Calculated properties

Compound, Symmetry, Theory, Remark, Magnetic moment per atom [μB/atom], experiment
Rb2AgFeCl6, #87, r2SCAN+U+rVV10, -, 0.00, -
MgPd2Ga, Fm-3m, r2SCAN, -, 0.00, -
Na3Au(N3)2, #164, r2SCAN+rVV10, -, 0.00, -
Ba2HfF8, #62, HSE06, -, 0.00, -
Th7Co3, P63mc, PBE, -, 0.00, -
YBr3, #12, r2SCAN+D4, -, 0.00, -
BaNd2Fe2O7, P42/mnm, r2SCAN+U, 4f moments left out, 0.00, -
Th2SbON, Cmme, HSE06, -, 0.00, -
KMgBrCl2, #123, r2SCAN, -, 0.00, -
FeBr2, #62, r2SCAN+U+rVV10, -, 0.00, "FeBr2 (P-3m1): saturation moment per atom 1.416 μB (in a saturating field, 4.2 K, magnetization above the metamagnetic transition at 3.15 T)"
Mg3Co5Ni4B6, #3, r2SCAN, -, 0.00, -
ordered Rb1.5Na0.5O, #72, r2SCAN+rVV10, -, 0.00, -